DFT results

Calculations on ordered Mg0.5Cd0.5Se (#33) (temperature: 300) with HSE06 yield a κ_ph at 300 K along the most thermally conductive direction, from the BTE at the HSE06 level of 5.74 W/(m K), a direction-averaged LTC in the isotopically pure limit at 300 K (phonon BTE at the HSE06 level) of 5.39 W/(m K), a four-phonon scattering rate normalized to the total rate for heat-carrying phonons at 300 K (BTE at the HSE06 level) of 15.9 %, a phonon mean free path at 50% cumulative lattice thermal conductivity at 300 K (BTE, HSE06) of 142.3 nm, a lattice contribution to the a-axis thermal conductivity at 300 K (HSE06 + BTE) of 4.97 W/(m K) and a HSE06 phonon thermal conductivity in the b direction at 300 K from Boltzmann transport theory of 5.06 W/(m K).
With HSE06, we obtain for SrZnFe(PO4)2 (#2) (temperature: 300) (remark: without scattering by spins) a κ_ph at 300 K along the most thermally conductive direction, from the BTE at the HSE06 level of 2.42 W/(m K), a direction-averaged LTC in the isotopically pure limit at 300 K (phonon BTE at the HSE06 level) of 2.12 W/(m K), a lattice contribution to the a-axis thermal conductivity at 300 K (HSE06 + BTE) of 2.37 W/(m K), a HSE06 phonon thermal conductivity in the b direction at 300 K from Boltzmann transport theory of 2.06 W/(m K) and a c-axis lattice thermal conductivity at 300 K from the Boltzmann transport equation with HSE06 of 2.00 W/(m K).
With HSE06, we obtain for Sr4SbAsO (#129) (temperature: 300) a κ_ph at 300 K along the most thermally conductive direction, from the BTE at the HSE06 level of 1.58 W/(m K), a direction-averaged LTC in the isotopically pure limit at 300 K (phonon BTE at the HSE06 level) of 1.35 W/(m K), a four-phonon scattering rate normalized to the total rate for heat-carrying phonons at 300 K (BTE at the HSE06 level) of 19.5 %, a phonon mean free path at 50% cumulative lattice thermal conductivity at 300 K (BTE, HSE06) of 16.1 nm, a lattice contribution to the a-axis thermal conductivity at 300 K (HSE06 + BTE) of 1.58 W/(m K) and a HSE06 phonon thermal conductivity in the b direction at 300 K from Boltzmann transport theory of 1.58 W/(m K).
Calculations on Cs2SnTe5 (#140) (temperature: 300) with HSE06 yield a κ_ph at 300 K along the most thermally conductive direction, from the BTE at the HSE06 level of 0.61 W/(m K), a direction-averaged LTC in the isotopically pure limit at 300 K (phonon BTE at the HSE06 level) of 0.35 W/(m K), a four-phonon scattering rate normalized to the total rate for heat-carrying phonons at 300 K (BTE at the HSE06 level) of 19.4 %, a phonon mean free path at 50% cumulative lattice thermal conductivity at 300 K (BTE, HSE06) of 4.4 nm, a lattice contribution to the a-axis thermal conductivity at 300 K (HSE06 + BTE) of 0.22 W/(m K) and a HSE06 phonon thermal conductivity in the b direction at 300 K from Boltzmann transport theory of 0.22 W/(m K).
Calculations on hexagonal perovskite Ba5Nb4O15 (temperature: 300) with HSE06 yield a κ_ph at 300 K along the most thermally conductive direction, from the BTE at the HSE06 level of 2.35 W/(m K), a direction-averaged LTC in the isotopically pure limit at 300 K (phonon BTE at the HSE06 level) of 2.09 W/(m K), a four-phonon scattering rate normalized to the total rate for heat-carrying phonons at 300 K (BTE at the HSE06 level) of 11.0 %, a phonon mean free path at 50% cumulative lattice thermal conductivity at 300 K (BTE, HSE06) of 11.8 nm, a lattice contribution to the a-axis thermal conductivity at 300 K (HSE06 + BTE) of 2.35 W/(m K) and a HSE06 phonon thermal conductivity in the b direction at 300 K from Boltzmann transport theory of 2.35 W/(m K).
Calculations on TiFeCoAl (#216) (temperature: 300) with HSE06 yield a κ_ph at 300 K along the most thermally conductive direction, from the BTE at the HSE06 level of 91.26 W/(m K), a direction-averaged LTC in the isotopically pure limit at 300 K (phonon BTE at the HSE06 level) of 109.16 W/(m K), a four-phonon scattering rate normalized to the total rate for heat-carrying phonons at 300 K (BTE at the HSE06 level) of 7.0 %, a phonon mean free path at 50% cumulative lattice thermal conductivity at 300 K (BTE, HSE06) of 77.9 nm, a lattice contribution to the a-axis thermal conductivity at 300 K (HSE06 + BTE) of 91.26 W/(m K) and a HSE06 phonon thermal conductivity in the b direction at 300 K from Boltzmann transport theory of 91.26 W/(m K).
When CdTe (F-43m) is measured, the thermal conductivity is 7.5 W/(m K) (300 K). Calculations on sphalerite-type cadmium telluride (temperature: 300) with HSE06 yield a κ_ph at 300 K along the most thermally conductive direction, from the BTE at the HSE06 level of 6.84 W/(m K), a direction-averaged LTC in the isotopically pure limit at 300 K (phonon BTE at the HSE06 level) of 6.97 W/(m K), a four-phonon scattering rate normalized to the total rate for heat-carrying phonons at 300 K (BTE at the HSE06 level) of 23.4 %, a phonon mean free path at 50% cumulative lattice thermal conductivity at 300 K (BTE, HSE06) of 184.6 nm, a lattice contribution to the a-axis thermal conductivity at 300 K (HSE06 + BTE) of 6.84 W/(m K) and a HSE06 phonon thermal conductivity in the b direction at 300 K from Boltzmann transport theory of 6.84 W/(m K).
Calculations on ZnBeTe2 (#122) (temperature: 300) with HSE06 yield a κ_ph at 300 K along the most thermally conductive direction, from the BTE at the HSE06 level of 16.53 W/(m K), a direction-averaged LTC in the isotopically pure limit at 300 K (phonon BTE at the HSE06 level) of 17.17 W/(m K), a four-phonon scattering rate normalized to the total rate for heat-carrying phonons at 300 K (BTE at the HSE06 level) of 8.9 %, a phonon mean free path at 50% cumulative lattice thermal conductivity at 300 K (BTE, HSE06) of 190.7 nm, a lattice contribution to the a-axis thermal conductivity at 300 K (HSE06 + BTE) of 16.53 W/(m K) and a HSE06 phonon thermal conductivity in the b direction at 300 K from Boltzmann transport theory of 16.53 W/(m K).